First-principles data

* Ru, at p = 10 GPa: DFT-PBEsol lattice parameter along the a axis 2.667 angstrom, c-axis length 4.208 angstrom, mass density 12.95 g/cm³, mean NN distance 2.607 angstrom, shortest Ru–X distance (X in the first shell) 2.607 angstrom, maximum distance from Ru to its first-shell neighbors 2.667 angstrom [measured: Ru (hcp, P63/mmc) at ambient pressure: a = 2.704, c = 4.281 Å; Ru (hexagonal, P63/mmc) at ambient pressure: density 12.41 g/cm³ (293 K)]
* tetragonal ordered Hf₀.₄Zr₀.₆O₂ (space group I4/mmm): LAK calculated minimum direct band gap 4.116 eV
* orthorhombic ordered W₀.₇₅Mo₀.₂₅Se₂ (space group Pmm2), -1.5% (010) biaxial strain: vdW-DF orientationally averaged effective hole mass (harmonic average) 0.935 mₑ
* cubic perovskite AlYO₃ (space group Pm-3m): DFT-PBE calculated minimum direct band gap 3.499 eV
* Li3Sb (space group Fm-3m), on the lattice of Li3Bi: SCAN calculated minimum direct band gap 2.533 eV [measured: Li3Sb (Fm-3m): smallest direct gap 3.1 eV (film, optical)]
* orthorhombic ordered AlP₀.₇₅As₀.₂₅ (space group Amm2): DFT-r2SCAN volume per atom 21.1 Å^3/atom
* orthorhombic FeKCl₃ (space group Pnma), -0.75% (010) biaxial strain: MACE-MPA-0 (machine-learned potential) volume per atom 24.9 Å^3/atom [measured: unstrained FeKCl3 (Pnma): volume 23.70 Å³/atom (diffraction)]
* spinel Cr₂CuSe₄, -0.8% uniaxial strain parallel to [001]: DFT-PBEsol magnetic moment per atom 0.74 μB per atom [measured: unstrained Cr2CuSe4 (spinel, Fd-3m): saturation moment per atom 0.706 μB (4 K)]
* trigonal ScLaO₃ (space group P3m1): WC calculated minimum direct band gap 3.762 eV [measured: ScLaO3 (Pnma): band gap 6.0 eV (onset of optical conductivity)]
* Y3Hf3CoHg2 (space group Amm2), -1.6% uniaxial strain along [010]: DFT-PBEsol maximum distance from Co to its first-shell neighbors 2.956 angstrom, mean lateral strain ε_lat 0.578 %
* Cd2Hg2SeTe3 (space group Cm): PET-MAD-S 1.6+D3(BJ) (machine-learned potential) (remark: without LO-TO splitting) ω_max(Γ) 164 1/cm
* tetragonal MgSnO₂ (space group P4mm), at p = 2 GPa: PBE+D3(BJ) volume per atom 15.9 Å^3/atom
* bcc Fe (space group Im-3m): DFT-PBE volume per atom 11.6 Å^3/atom [measured: volume 11.76 Å³/atom (298 K, diffraction)]
* orthorhombic Zr₂LaRbO₆ (space group Amm2): DFT (LDA) orientationally averaged effective hole mass (harmonic average) 1.357 mₑ
* tetragonal LiCs₂SbI₆ (space group P4/mmm): DFT-HSE06 calculated band gap 0.00 eV
* Ti2CN (space group R-3m): CHGNet 0.3.0 (machine-learned potential) volume per atom 9.9 Å^3/atom
* cubic PdFeMn₆ (space group Pm-3): PET-OMat-S (machine-learned potential) (remark: not the ground state) volume per atom 11.6 Å^3/atom
* tetragonal OsFeSr₂O₆ (space group P4/mmm), P4/mmm ordering, 33% unlike pairs: PET-OMat-S (machine-learned potential) volume per atom 12.5 Å^3/atom
* hexagonal GaIn₂ScO₆ (space group P-6m2): DFT-HSE06 calculated minimum direct band gap 3.385 eV
* tetragonal InY₂N₃ (space group I4/mmm): DFT-PBEsol elastic stiffness coefficient c13 102.7 GPa, elastic stiffness coefficient c33 312.5 GPa, elastic stiffness coefficient c44 109.6 GPa
* delta-TiH2 (space group Fm-3m): DFT-PBE volume per atom 7.2 Å^3/atom [measured: volume 7.25 Å³/atom (diffraction)]
* NaCl-type CuBr: GW (G0W0@PBE) calculated band gap 0.99 eV [measured: CuBr (zincblende, F-43m): band gap 2.99 eV]
* orthorhombic GaBO₂S (space group Ima2): DFT-PBEsol lattice parameter along the a axis 4.783 angstrom, lattice constant b 9.012 angstrom, c-axis length 6.191 angstrom, mass density 3.599 g/cm³, mean NN distance 1.668 angstrom, shortest B–X distance (X in the first shell) 1.367 angstrom
* monoclinic TiSc₄N₄P (space group Cm), -1.5% (100) biaxial strain: DFT-PBEsol lattice parameter along the a axis 10.76 angstrom, lattice constant b 3.135 angstrom, c-axis length 8.008 angstrom, mass density 4.413 g/cm³, mean NN distance 2.161 angstrom, shortest Sc–X distance (X in the first shell) 2.125 angstrom
* L12 InPt3 (space group Pm-3m): MACE-MPA-0 (machine-learned potential) longitudinal wave speed cL in a polycrystal 3.921 km s⁻¹, aggregate shear-wave velocity VS 1.844 km s⁻¹, elastic Debye temperature θD 241.9 K [measured: Debye temperature 272 K (Cu3Au type, calorimetric, extrapolated to 0 K)]
* tetragonal MnSrSi₂ (space group I4/mmm): MACE-MPA-0 (machine-learned potential) volume per atom 20.8 Å^3/atom
* Mo2GeSi3 (space group Aem2): PET-OMAD-S (machine-learned potential) formation enthalpy -0.50 eV per atom
* monoclinic Ni₂PtIrSi₄ (space group Pm): LDA (VWN) density of states within about 0.2 eV of the Fermi energy 0.279 states/eV per atom
* chalcopyrite GaCuTe₂: DFT-HSE06 calculated minimum direct band gap 1.373 eV [measured: band gap 1.2 eV]
* tetragonal ZrHf₂SiO₈ (space group I-4m2): DFT-PBE orientationally averaged effective hole mass (harmonic average) 3.652 mₑ
* MgZnO2 (space group Cmmm), +0.8% biaxial strain in the (001) plane: HSE06@PBE calculated minimum direct band gap 3.688 eV [measured: MgZnO2 (alloy, P63mc): band gap 4.5 eV (film)]
* orthorhombic RhMnLiO₄ (space group Imma): DFT-r2SCAN maximum site-projected spin moment 3.020 μ_B